Simulation summary

PBEsol predicts that cubic perovskite KMnF3 has a mean atomic volume of 14.5 Å³/atom. Experiment gives it a volume of 14.66 Å³/atom (190 K, diffraction).
r²SCAN0 gives MgSnGe2O4 (space group I4mm) (at 1 GPa) a calculated direct band gap of 2.943 eV.